Calculated properties

TiTcS2Br2 [P-1]
functional: r2SCAN+rVV10
cell volume per atom: 21.7 A^3/atom

Rb3Mn4CuP4 [Amm2]
functional: r2SCAN meta-GGA
cell volume per atom: 22.1 A^3/atom

tetragonal LaOI (lanthanum oxyiodide) [P4/nmm]
functional: r2SCAN meta-GGA
cell volume per atom: 27.6 A^3/atom
measured: volume 26.12 Å³/atom (diffraction)

B2 RuTa [Pm3̄m]
functional: GGA-PBE
cell volume per atom: 16.0 A^3/atom
measured: volume 16.19 Å³/atom (diffraction)

rhombohedral NaGeBr₃ [R3̄]
functional: vdW-DF-cx
cell volume per atom: 30.0 A^3/atom

hexagonal ZnRbP [P6₃/mmc]
functional: r2SCAN+rVV10
cell volume per atom: 25.6 A^3/atom

trigonal Li₃Al₃O₂C₄N₈ [P3̄m1]
functional: r2SCAN meta-GGA
cell volume per atom: 9.2 A^3/atom

orthorhombic FeVO₄ (iron vanadate) [Imma]
functional: r2SCAN+U
cell volume per atom: 10.5 A^3/atom
measured: FeVO4 (Cmcm): volume 11.86 Å³/atom (diffraction)

rhombohedral SnPbTe₂ [R3̄m]
functional: r2SCAN meta-GGA
cell volume per atom: 33.6 A^3/atom

Rb6O(O2)2 [R-3]
functional: r2SCAN+rVV10
cell volume per atom: 22.1 A^3/atom

Zr3Pt4Ge4 [Immm]
functional: r2SCAN meta-GGA
cell volume per atom: 17.2 A^3/atom

NaLi2NbO4 [Pmn21]
functional: HSE06 hybrid DFT
cell volume per atom: 12.6 A^3/atom

orthorhombic RbBr₃ (rubidium tribromide) [Pnma]
functional: r2SCAN meta-GGA
cell volume per atom: 36.1 A^3/atom

monoclinic Li3InCl6 [C2/m]
functional: r2SCAN+rVV10
cell volume per atom: 20.5 A^3/atom

orthorhombic (C₄H₄N₂)(Br₂) [Immm]
functional: r2SCAN+D4
cell volume per atom: 15.1 A^3/atom

cubic SrZrF₆ (strontium hexafluorozirconate) [Fm3̄m]
functional: r2SCAN meta-GGA
cell volume per atom: 21.8 A^3/atom

rhombohedral OsLiF₆ [R3̄]
functional: r2SCAN meta-GGA
cell volume per atom: 12.5 A^3/atom

tetragonal Pd₅O₂F₆ [P4̄2m]
functional: r2SCAN meta-GGA
cell volume per atom: 13.7 A^3/atom

RbNiGeO4 [P21/m]
functional: r2SCAN meta-GGA
cell volume per atom: 13.6 A^3/atom

cubic Re₂NbZr [Fm3̄m]
functional: r2SCAN meta-GGA
cell volume per atom: 16.9 A^3/atom

rhombohedral CrLiS₂ [R3̄m]
functional: r2SCAN meta-GGA
cell volume per atom: 15.9 A^3/atom
measured: CrLiS2 (P-3m1): volume 15.57 Å³/atom (diffraction)

monoclinic PbLi₂K₂O₄ [C2/m]
functional: r2SCAN meta-GGA
cell volume per atom: 13.5 A^3/atom

hexagonal LuKTe₂ [P6₃/mmc]
functional: HSE06 hybrid DFT
cell volume per atom: 34.8 A^3/atom

LiVTe2 [C2/m]
functional: r2SCAN meta-GGA
cell volume per atom: 23.5 A^3/atom